First-principles data

BEEF-vdW run on CsPbCl2Br in Cmmm, point defect Au_Pb, 1 in 6 (remark: doubtful) finished: substitution energy = 3.29 eV
PET-OMat-S (machine-learned potential) run on Bi2Pd in Pa-3, point defect Sn_Bi, 1 in 16 finished: substitution energy = -0.10 eV
SevenNet-l3i5 (machine-learned potential) run on TaNb4CN4 in I4mm, (110) facet, 8.8 Å film finished: surface energy σ = 1.09 J m⁻²
r2SCAN run on Hg5ZnSeTe5 in P1, point defect V_Hg^{0} (site 2 of 5), 36-atom cell finished: mean outward relaxation of the nearest neighbours around the defect = -0.313 angstrom, maximum host-atom displacement Δr_max = 0.367 angstrom
r2SCAN+D3(BJ) run on ZrTiSe2Te2 in P2/m finished: computed E_gap = 0.00 eV
HSE06 run on La3CuSiSe7 in P63, point defect As_Se (site 2 of 3), 1 in 14 finished: computed widest band gap in the vicinity of the Fermi level = 1.688 eV, computed HOMO-LUMO energy gap ΔE_HL = 0.000 eV
r2SCAN run on Ta3Nb5P8 in Amm2 finished: lattice parameter along the a axis = 3.334 angstrom, b-axis length = 6.664 angstrom, c = 22.88 angstrom
HSE06 run on V3Pd2 in I4/mmm, point defect Vac_V^{0} (13-fold site), 25-atom cell finished: N(E) within ~0.4 eV of E_F = 0.617 states/eV per atom
PET-OMat-S (machine-learned potential) run on CoSe in R3m, point defect Bi_Se, 1 in 15 finished: substitution energy = 1.23 eV
GW (G0W0@r2SCAN) run on rhombohedral Bi2Se3 in R-3m finished: computed widest band gap in the vicinity of the Fermi level = 0.601 eV, computed HOMO-LUMO energy gap ΔE_HL = 0.601 eV [experiment: band gap 0.3 eV (quintuple-layer structure, ARPES)]
PBEsol run on CsTlI4 in P21/c, point defect Cl_I (3-fold site), 1 in 16 finished: substitution energy = -0.37 eV
PET-OMat-S (machine-learned potential) run on Ge4S6TeSe, 2D sheet finished: mixing energy relative to isostructural Ge2S3Se and Ge2S3Te sheets = 1.120 meV/atom
r2SCAN run on Ge5Si5C2 in P1, neutral Ge vacancy (site 2 of 5), 48-atom cell finished: N(E) within ~0.4 eV of E_F = 0.147 states/eV per atom
HLE16 run on Tl2ReCl2Br4 in C2/m (remark: not the ground state) finished: maximum site-projected spin moment = 2.539 Bohr magnetons
r2SCAN run on Ag4Cu in I4/mmm, neutral Ag-on-Cu antisite, 25-atom cell, Cu-rich finished: defect formation enthalpy ΔH_f = -0.10 eV
PBEsol run on Np3Se4 in I-43d finished: lattice parameter along the a axis = 8.545 angstrom [experiment: a = 8.83 Å (Th3P4 type)]
HSE06 run on CsNa5Bi2 in P3m1, (11-20) facet, 13.6 Å film finished: computed minimum vertical band gap = 0.250 eV
HSE06 run on Hf2TiN3 in P21/m, C substituting for N (next to 5 Hf and 1 Ti), 1 in 12 finished: N(E) within ~0.4 eV of E_F = 0.288 states/eV per atom
N12 run on PbCdBr2I2 in C2/m, 2D sheet, 1 layer finished: m_e* = 0.77 m0
r2SCAN+SOC run on Zr6SiSb2 in P31m, point defect Nb_Zr (12-fold site), 1 in 18 finished: N(E) within ~0.4 eV of E_F = 0.666 states/eV per atom
r2SCAN run on PdZn8 in I4/mmm, Li substituting for Zn (next to 2 Pd and 10 Zn), 1 in 24 finished: substitution energy = -0.73 eV
PBEsol run on HfAu5 in Cmmm finished: formation energy from the elements = -0.28 eV/atom
HSE06 run on Ta2V2GeSi in P4mm, Al substituting for Ge, 1 in 4 (remark: doubtful: it includes the strain energy of another functional's geometry) finished: substitution energy = 0.74 eV
MACE-MPA-0 (machine-learned potential) run on SrCu4Sn in F-43m, point defect Mn_Cu, 1 in 16 finished: substitution energy = 0.61 eV
r2SCAN run on Cd3Hg2S2Se3 in R3m, point defect Zn_Cd (site 1 of 3), 11.1% Zn finished: computed widest band gap in the vicinity of the Fermi level = 0.319 eV, computed HOMO-LUMO energy gap ΔE_HL = 0.319 eV
PBEsol run on MgGa2SnN4 in Pm, point defect P_N (next to 3 Ga and 1 Mg), 1 in 16 finished: computed widest band gap in the vicinity of the Fermi level = 0.705 eV, computed HOMO-LUMO energy gap ΔE_HL = 0.705 eV
r2SCAN run on Ca2Ir4Ga3Al in P-4m2, point defect V_Ca^{0}, 30-atom cell finished: mean outward relaxation of the nearest neighbours around the defect = -0.020 angstrom, maximum host-atom displacement Δr_max = 0.079 angstrom
vdW-DF-cx run on TiPt2 in Immm (remark: doubtful: it includes the strain energy of another functional's geometry) finished: formation energy from the elements = -0.89 eV/atom
SevenNet-0 (machine-learned potential) run on Ru9Ir7 in P3m1 finished: isotropic shear modulus μ (Hill approximation) = 49.10 GPa, modulus of elasticity (Hill average) = 139.9 GPa, second-order elastic constant C11 = 369.8 GPa, second-order elastic constant C12 = 286.0 GPa, second-order elastic constant C13 = 263.4 GPa, second-order elastic constant C33 = 403.1 GPa
r2SCAN+SOC run on YCu2Zn in Pnma, (100) surface, 6.8 Å film finished: workfunction = 4.23 eV
LDA run on Mg2Ge in P4/nmm, point defect Al_Mg (12-fold site), 1 in 16 finished: N(E) within ~0.4 eV of E_F = 0.266 states/eV per atom
HSE06 run on Mg2CdZn2O5 in I-4m2, point defect Y_Mg, 1 in 10 (remark: doubtful: it includes the strain energy of another functional's geometry) finished: substitution energy = -1.22 eV